DFT results

When HfVS₄ (P6̄m2) (in the ferromagnetic phase) is calculated with vdW-DF-C09 (remark: doubtful: it includes the strain energy of another functional's geometry), the ΔEf is -1.30 eV per atom.
We ran LDA on ordered In₀.₅Ga₀.₅P (P4̄m2) (lattice fixed to that of InGaAs₂) and found that its lowest ω_opt(Γ) (< 0 if imaginary) is 87.00 cm⁻¹.
We ran GGA-PBEsol on InGaAlN₃ (P3m1) (+2.25% (0001) biaxial strain) and found that its reciprocal of the direction-averaged inverse hole effective mass is 0.498 m₀, its E(ε) − E(0) is 12.39 meV atom⁻¹ and its average in-plane normal stress (+ tensile, − compressive) is 6.976 GPa.
When spinel CoNi₂S₄ is calculated with r²SCAN, the average volume per atom is 14.5 Å³/atom.
When boron nitride (Fm3̄m) is calculated with GGA-PBEsol (remark: doubtful: it includes the strain energy of another functional's geometry), the structural energy difference relative to the P63/mmc form is 1653 meV atom⁻¹.
We ran LDA on AuInSe₂ (I4/mcm) (lattice fixed to that of TlInSe₂) (remark: doubtful) and found that its electronic DOS in a window of about ±0.2 eV centered on the Fermi energy is 0.224 states/eV per atom.
When TaNbGe (P3m1) is calculated with LDA, the average volume per atom is 17.3 Å³/atom.
We ran MACE-MPA-0 (machine-learned potential) on SmMn₂Si₂ (I4/mmm) (-3% (001) biaxial strain) (remark: without LO-TO splitting) and found that its highest optical phonon frequency at Γ is 360 cm⁻¹.
We ran LDA on In₂CO (P3m1) and found that its electronic DOS in a window of about ±0.2 eV centered on the Fermi energy is 0.200 states/eV per atom and its average Fermi velocity is 4.059 10⁵ m/s.
We ran PW91 on Hf₂ZrTiO₈ (P4̄2m) (remark: doubtful) and found that its electron band mass is 1.97 m₀.
When InGaPSb (R3m) (+1.5% (0001) biaxial strain) is calculated with PBE+D3(BJ), the average volume per atom is 27.9 Å³/atom.
When MoSSe (P6̄m2) (P6̄m2-type order, 35% pairs of dissimilar atoms) is calculated with r2SCAN+D3(BJ), the ΔEf is -0.89 eV per atom.
We ran PET-OMat-S (machine-learned potential) on double perovskite LiLa₂RuO₆ (-0.75% (100) biaxial strain) (remark: not the ground state) and found that its average volume per atom is 12.5 Å³/atom. Experimentally, unstrained LiLa2RuO6 (P21/c) has a volume of 12.20 Å³/atom (diffraction).
We ran HSE06 on MgCdZnO₃ (P3m1) (+0.5% (0001) biaxial strain) and found that its calculated smallest valence-to-conduction band gap at the same k-point is 1.312 eV.
When ZnGe₂SnO₅ (P3m1) is calculated with rev-vdW-DF2, the ΔEf is -1.27 eV per atom.
When hexagonal K3Bi (P63/mmc) is calculated with GGA-PBEsol, the average volume per atom is 44.1 Å³/atom. Experiment gives it a volume of 45.17 Å³/atom (diffraction).